Simulation summary

ZnMn2As2 (P4_2/nmc, No. 137) by hybrid DFT (HSE06) → calculated Eg^dir 1.50 eV
MoAgCsS4 (P4/n, No. 85) by hybrid DFT (HSE06) → calculated Eg^dir 2.10 eV
GaBi3Se6 (P3m1, No. 156) by r2SCAN+rVV10 → calculated Eg^dir 0.37 eV
NiAs-type MnO (P63/mmc) by r2SCAN+U → calculated Eg^dir 2.22 eV
K2SiC23N(PF6)F6 (P1) by hybrid DFT (HSE06) → calculated Eg^dir 0.34 eV
Cu4OI2 (Cm) by r2SCAN+rVV10 → calculated Eg^dir 0.27 eV
LiAl(CN2)2 (Pbcn) by hybrid DFT (HSE06) → calculated Eg^dir 4.84 eV
GaBa4LiSb4 (Pban, No. 50) by r2SCAN+rVV10 → calculated Eg^dir 0.69 eV
TiAlScO5 (Pnma, No. 62) by DFT (r2SCAN) → calculated Eg^dir 3.59 eV
Be2GaAl5Si2N10 (P21) by DFT (r2SCAN) → calculated Eg^dir 5.17 eV
MgBe4O5 (R3m) by DFT (r2SCAN) → calculated Eg^dir 5.17 eV
Tc5Cu6O16 (C2, No. 5) by r2SCAN+U+rVV10 → calculated Eg^dir 0.19 eV
Sb2Si3S6 (P-1, No. 2) by r2SCAN+rVV10 → calculated Eg^dir 1.34 eV
lithium oxide (P-6, No. 174) by hybrid DFT (HSE06) → calculated Eg^dir 7.01 eV
MoGa2O6 (P2_1/c, No. 14) by DFT (r2SCAN) → calculated Eg^dir 2.90 eV
Sc2GeSe5 (P-1, No. 2) by r2SCAN+rVV10 → calculated Eg^dir 0.39 eV
V2O5 (C2/m) by hybrid DFT (HSE06) → calculated Eg^dir 3.99 eV; vs lab value: V2O5 (Pmmn): smallest direct gap 2.3 eV (powder, diffuse reflectance)
ScCoNiF7 (P2_12_12, No. 18) by r2SCAN+U → calculated Eg^dir 3.77 eV
hexagonal terbium trihydride by hybrid DFT (HSE06) (remark: 4f levels left out) → calculated Eg^dir 0.28 eV
HfInAuO5 (P2_1, No. 4) by DFT (r2SCAN) → calculated Eg^dir 2.13 eV
ScSi2O6 (P-1, No. 2) by DFT (r2SCAN) → calculated Eg^dir 3.67 eV
aluminum tantalate (I4_1md, No. 109) by hybrid DFT (HSE06) → calculated Eg^dir 4.31 eV
Mg3Mo2O6 (C2/m) by r2SCAN+U → calculated Eg^dir 4.23 eV
GaZn2CuS4 (I-4, No. 82) by hybrid DFT (HSE06) → calculated Eg^dir 2.52 eV
Fe2Cu4O5 (Pc, No. 7) by r2SCANh → calculated Eg^dir 0.90 eV, density 4.86 g cm⁻³, ΔE vs. competing phases 96 meV per atom
ZrAlMnO5 (P2_1/c, No. 14) by r2SCAN+U → calculated Eg^dir 1.71 eV
BaMnCrO6 (P1) by r2SCAN+U → calculated Eg^dir 1.80 eV
Fr5BiH2 (Cmmm) by hybrid DFT (HSE06) → calculated Eg^dir 0.65 eV
RhLu3O6 (Ia-3, No. 206) by hybrid DFT (HSE06) → calculated Eg^dir 2.96 eV, calculated fundamental gap including spin–orbit effects 2.89 eV
Si3O5NH (Cm, No. 8) by hybrid DFT (HSE06) → calculated Eg^dir 6.60 eV
AlBPN (R3m, No. 160) by hybrid DFT (HSE06) → calculated Eg^dir 2.55 eV
Mg2FeO3(OH)2 (P63/mmc) by hybrid DFT (HSE06) → calculated Eg^dir 2.38 eV